Ta4CN3 in P-6m2, (11-20) surface, 4.4 Å film by HSE06 → density of states within about 0.2 eV of the Fermi level 0.719 states/eV per atom
MgRh3In2 in P-3m1 by LDA → density of states within about 0.2 eV of the Fermi level 0.248 states/eV per atom
lanthanum gold silver silicide (La2Au3AgSi4) in P-4m2, No. 115, neutral Si vacancy (site 2 of 3), pure-element reservoirs, 30-atom supercell by r²SCAN+rVV10 → formation energy 0.12 eV
Ir2O2F3, (001)-oriented film, about 11 Å thick, orientation given in the ordered crystal's axes, with chlorine in place of the outermost fluorine by GAM → net magnetic moment 0.12 μB per atom
epsilon-FeSi-type nickel monosilicide(001) surface, 6.7 Å thick by LDA → calculated band gap 0.00 eV [measured: bulk NiSi (Pnma): band gap 0 eV (a metal, no gap)]
intermetallic NbCu2 in I4/mmm, No. 139 by PBEsol → density of states within about 0.2 eV of the Fermi level 0.710 states/eV per atom, mean Fermi velocity 5.691 10⁵ m/s, shear modulus (Hill average) 58.81 GPa, Young's modulus (Hill average) 158.7 GPa, elastic constant C11 231.6 GPa, elastic constant C12 143.9 GPa
Y2CrMoCSi2(010) surface in Cm, No. 8, 9.3 Å thick by r2SCAN → surface energy 2.21 J/m²
silver permanganate(010) surface in P21/c, No. 14, 4.2 Å thick by r²SCAN+rVV10 → electron affinity 5.51 eV